- MgNiP [P-6m2]: SCAN formation energy -0.61 eV/atom
- Ag2PbTe3 [Imm2]: r2SCAN+SOC atomic volume 34.6 A^3/atom
- YZrF6 [Fm-3m]: r2SCAN meta-GGA wavenumber of the lowest-lying optical phonon at the Brillouin zone centre (negative if imaginary) 51.17 cm^-1
- LaNiAs [P6_3/mmc]: r2SCAN meta-GGA formation energy -1.18 eV/atom
- defect chalcopyrite CdAl2Se4, with the lattice vectors of MgAl2Se4: HSE06 hybrid DFT computed minimum direct band gap 3.139 eV; vs experimental value: unstrained CdAl2Se4 (I-4): band gap 2.95 eV (single crystal, 295 K, transmittance and reflectance)
- Zr4PdZn [P4/mmm]: DFT (PBEsol) elastic modulus C33 134.5 GPa, elastic modulus C44 75.14 GPa, Poisson's ratio (Voigt–Reuss–Hill average) 0.324, polycrystalline longitudinal sound velocity 4.911 km/s, polycrystalline transverse sound velocity 2.507 km/s, elastic-constant Debye temperature TD 310.7 K
- Cu2BiAlOSe3 [P1]: r2SCAN meta-GGA effective mass of electrons 0.38 m_0
- Ir2AuZn3 [P4/mmm]: PET-OMAD-S (machine-learned potential) atomic volume 13.9 A^3/atom